tetragonal sodium tetrahydroborate (space group #137) by r2SCAN+rVV10 -> cell parameter a 4.260 angstrom, c lattice constant 5.766 angstrom [lab value: a = 4.332, c = 5.869 Å (10 K, neutron powder diffraction)]
nickelphosphide (trinickel phosphide) by r2SCAN0 -> magnetization M 0.21 μ_B/atom
rhodochrosite (manganese(II) carbonate) by rev-vdW-DF2 -> V/N 10.2 Å^3/atom [lab value: volume = 10.28 Å³/atom (diffraction)]
double perovskite Ca₂AlTaO₆ by BLYP -> electronic part of the relative permittivity (εel) 4.24
K₂EuSiSe₅ (space group #14) by BEEF-vdW -> spin moment at the Eu site 6.87 Bohr magnetons
C15 LaRu₂ by SCAN -> spin moment at the La site 0.02 Bohr magnetons, spin moment at the Ru site 0.17 Bohr magnetons
iseite (Mn₂Mo₃O₈) by r2SCANh -> spin moment at the Mn site 4.16 Bohr magnetons, spin moment at the Mo site 0.00 Bohr magnetons [lab value: ordered moment = 4.2 μB (for Mn, 2 K, neutron powder diffraction)]
LiAlO₂ (lithium metaaluminate) (space group #92) by DFT (r2SCAN) -> cell parameter a 5.161 angstrom, c lattice constant 6.244 angstrom [lab value: a = 5.181, c = 6.309 Å (γ-NaAlO2 type)]
B2 TiNi (space group Pm-3m) by r2SCAN+rVV10 -> cohesive energy (Ec) 5.24 eV/atom
V6O13 (space group C2/m) by DFT (PBE) -> V/N 11.6 Å^3/atom [lab value: volume = 11.49 Å³/atom (diffraction)]
α-strontium metasilicate (space group #15) by DFT (PBE) -> calculated minimum vertical gap between the valence and conduction bands 4.69 eV
KF (space group Fm-3m) by r2SCAN+rVV10 -> cell parameter a 5.280 angstrom [lab value: a = 5.35 Å (experimental value quoted from Bührer)]